As measured, CdSe (P63mc) has a Poisson's ratio of 0.38 (polycrystal, 295 K, from pulse-echo speeds of sound), a longitudinal speed of sound of 3.86 km/s (300 K), a transverse speed of sound of 1.54 km/s (300 K) and a Debye temperature of 181 K. Calculations on rhombohedral CdSe (cadmium(II) selenide) (No. 160) with Stillinger-Weber (force field) yield an elastic constant C44 of 28.93 GPa, a Voigt-Reuss-Hill Poisson ratio ν_VRH of 0.255, a longitudinal sound velocity vl (polycrystalline) of 4.073 km/s, a polycrystalline transverse sound velocity of 2.334 km/s and a Debye temperature from elastic constants of 255.2 K.

Calculations on tetragonal MoCrNb4B4 (No. 83) with PET-OMat-S (machine-learned potential) yield an elastic constant C44 of 195.6 GPa, a Voigt-Reuss-Hill Poisson ratio ν_VRH of 0.218, a longitudinal sound velocity vl (polycrystalline) of 7.892 km/s, a polycrystalline transverse sound velocity of 4.740 km/s and a Debye temperature from elastic constants of 682.1 K.

Calculations on tetragonal Zr5Se4 (No. 87) with SevenNet-l3i5 (machine-learned potential) yield an elastic constant C44 of 35.87 GPa, a Voigt-Reuss-Hill Poisson ratio ν_VRH of 0.299, a longitudinal sound velocity vl (polycrystalline) of 4.221 km/s, a polycrystalline transverse sound velocity of 2.261 km/s and a Debye temperature from elastic constants of 265.2 K.

Calculations on tetragonal SnAu5Mg (No. 123) with PET-OMat-S (machine-learned potential) yield an elastic constant C44 of 18.05 GPa, a Voigt-Reuss-Hill Poisson ratio ν_VRH of 0.420, a longitudinal sound velocity vl (polycrystalline) of 2.859 km/s, a polycrystalline transverse sound velocity of 1.062 km/s and a Debye temperature from elastic constants of 132.2 K.